Calculated properties

According to r2SCAN+D4, monoclinic (C4H6N2)Br2 in C2/m has a net moment of 0.00 μB per atom.

Experiment gives Li2SeO4·H2O (P21) a volume of 11.30 Å³/atom (293 K, diffraction). According to r2SCAN+rVV10, Li2SeO4·H2O in P21 has a volume of 10.9 Å³ per atom.

According to r2SCAN+rVV10, orthorhombic CsGeBr3 (cesium germanium tribromide) in Ama2 has an energy of formation of -1.21 eV per atom.

According to r²SCAN, GdScAl6 in Fm-3m has a net moment of 0.00 μB per atom.

According to r²SCAN, tetragonal Li2ClF in P4/mmm has a bulk modulus of 45 GPa.

According to r²SCAN, tetragonal OsTa2B2 in P4/mnc has a calculated band gap of 0.00 eV.

In the lab, Fe3Pt (Cu3Au (L1_2) type, ordered, Pm-3m) shows a saturation moment per atom of 2.2 μB (extrapolated to 0 K, magnetization). In the lab, Fe3Pt (Pm-3m) shows an ordered moment of 2.7 μB (for Fe). At the r²SCAN level, Fe3Pt in I4/mmm shows a largest atomic moment of 3.13 μB, a magnetisation of 2.08 T, a size of the spin polarisation at Fermi level of 61 % and a lead of parallel spins over the best other order of 177 meV per magnetic atom.

At the HSE level, orthorhombic ThCuLiSe3 in Cmcm shows a volume of 26.9 Å³ per atom.